Computed values

PBE+D3(BJ) run on ZnSe (zinc selenide) (space group P4/nmm, no. 129), (001) in-plane biaxial strain of -3% (remark: without LO-TO splitting) finished: top optical phonon = 253 cm⁻¹ [expt.: unstrained ZnSe (zincblende, F-43m): highest zone-centre phonon = 207 cm⁻¹ (Raman scattering)]
PBE+D3(BJ) run on TaWSSe3 (space group P3m1, no. 156), uniaxially strained by -2% along [11-20] finished: density of states within about 0.2 eV of the Fermi level = 0.444 states/eV per atom, energy relative to the unstrained cell = 4.590 meV/atom, uniaxial stress, positive in tension = -3.782 GPa
GGA-PBE run on SnS2 (tin disulfide) (space group I-42d, no. 122) (remark: doubtful: it relaxed to a cell whose proportions differ from the given one's by over 8%) finished: volume = 30.9 Å³ per atom
GGA-PBE run on NaNdO2 (space group I41/amd, no. 141) finished: volume = 15.5 Å³ per atom
PET-OMAD-S+D3(BJ) (machine-learned potential) run on WMoS2Te2 (space group P-6m2, no. 187) finished: lowest optical phonon at the zone centre (negative if imaginary) = 37.40 cm⁻¹
revPBE run on Cu2CoAuP2 (space group Pmn21, no. 31) finished: density of states within about 0.4 eV of the Fermi level = 0.521 states/eV per atom
rSCAN run on WMoSi4 (space group Cmmm, no. 65), (100) in-plane biaxial strain of -1.5% finished: density of states within about 0.2 eV of the Fermi level = 0.065 states/eV per atom
rSCAN run on ScInAl2N4 (space group P3m1) finished: hole mass (harmonic mean over directions) = 0.778 m_e
GGA-PBE run on ZrHfN2 (space group Pmmn, no. 59), uniaxially strained by -0.75% along [010] finished: volume = 11.9 Å³ per atom
optB88-vdW run on Ba3Sn2Te7 (space group I4/mmm), at 2 GPa (remark: doubtful) finished: density of states within about 0.4 eV of the Fermi level = 0.326 states/eV per atom
GGA-PBEsol run on TbNi2B2C (space group I4/mmm, no. 139) finished: net moment = 0.97 μB per atom
r²SCAN run on RuMo3Si8 (space group Cmmm, no. 65) finished: density of states within about 0.4 eV of the Fermi level = 0.294 states/eV per atom
r²SCAN run on Pt2HgTe3 (space group P-3m1, no. 164), (0001) in-plane biaxial strain of -2% finished: calculated band gap = 0.00 eV
GGA-PBEsol run on SiO2 (silica) (space group C2, no. 5) finished: shortest distance from Si to its first shell of neighbours = 1.611 Å, longest distance from Si to its first shell of neighbours = 1.643 Å
DFT-LDA run on Si2GeO6 (space group C222, no. 21), (001) in-plane biaxial strain of -1% finished: mean electron mass = 0.54 electron masses
MACE-MPA-0 (machine-learned potential) run on Mg6ZnSe7 (space group R-3m, no. 166) finished: volume = 20.6 Å³ per atom
GGA-PBE run on Sc2AlGaO6 (space group Cm, no. 8) finished: shortest distance from Ga to its first shell of neighbours = 1.866 Å, longest distance from Ga to its first shell of neighbours = 1.945 Å
WC run on EuPdAgAs2 (space group P4/nmm, no. 129) (remark: doubtful) finished: density of states within about 0.2 eV of the Fermi level = 0.672 states/eV per atom, spin polarisation near the Fermi level = 50.40 %
EAM (force field) run on FePtNi6 (space group Fm-3m, no. 225) finished: volume = 11.1 Å³ per atom
HSE06@PBE run on In2SeS (space group Pm, no. 6) finished: calculated band gap = 1.18 eV
GGA-PBEsol run on La2CoTiO6 (space group Fm-3m, no. 225) finished: lattice constant a = 7.690 Å, density = 7.019 g/cm³, mean distance to the nearest neighbour = 2.082 Å
GGA-PBEsol run on ZrReSi (space group P-62m), at 3 GPa finished: lattice constant a = 6.916 Å, lattice constant c = 3.382 Å, density = 10.86 g/cm³, mean distance to the nearest neighbour = 2.568 Å, mean distance from the Re site to its 12 nearest neighbours = 2.828 Å [expt.: ZrReSi (P-62m) at ambient pressure: c = 3.457 Å]
GGA-PBEsol run on PbSi6C7 (space group R3m) finished: lattice constant a = 3.163 Å, lattice constant c = 54.86 Å, density = 4.819 g/cm³, mean distance to the nearest neighbour = 1.899 Å
PBE0@PBE run on 3R-tungsten disulfide finished: calculated smallest direct gap = 3.165 eV [expt.: smallest direct gap = 2.06 eV (3R, 77 K, A exciton transition energy, exciton binding not added)]
GGA-PBE run on Ti4Al2CN (space group P-3m1, no. 164), (0001) in-plane biaxial strain of +0.75% finished: strain normal to the (0001) plane = -0.472 %
PET-OMat-S (machine-learned potential) run on SnTe (tin telluride) (space group P63/mmc, no. 194) finished: volume = 41.3 Å³ per atom [expt.: SnTe (Fm-3m): volume = 31.55 Å³/atom (diffraction)]
HSE06@PBE run on LaBiAl2O6 (space group P42/mcm, no. 132), (001) in-plane biaxial strain of -1% finished: calculated band gap = 4.15 eV
GGA-PBE run on CoCuAl2 (space group P4/mmm, no. 123) finished: bulk modulus = 150 GPa
GGA-PBE run on InAlO3 (space group R-3) finished: mean electron mass = 0.26 electron masses
GGA-PBE run on MgZn4O5 (space group I-4m2, no. 119) finished: lattice constant a = 3.278 Å, lattice constant c = 22.98 Å, density = 4.920 g/cm³, mean distance to the nearest neighbour = 1.999 Å, shortest distance from Zn to its first shell of neighbours = 2.005 Å, longest distance from Zn to its first shell of neighbours = 2.009 Å
PET-OMat-S (machine-learned potential) run on Ag4PdCuSn2 (space group Pm, no. 6) finished: bulk modulus = 87 GPa
CHGNet 0.3.0 (machine-learned potential) run on WPt (space group Pmma), -2% biaxial strain in the (100) plane finished: energy relative to the unstrained cell = 14.44 meV/atom, mean in-plane stress, positive in tension = -7.857 GPa